Simulation summary

formula & space group & system & lab value & method & cell volume per atom [Å3/atom] \\
\hline
orthorhombic perovskite SrMoO$_3$ & Imma & - & - & HSE06 & 12 \\
B2 TiAu & - & at p = 7.5 GPa & TiAu (Pm-3m) at ambient pressure: volume 17.23 Å³/atom (diffraction) & r2SCAN & 17 \\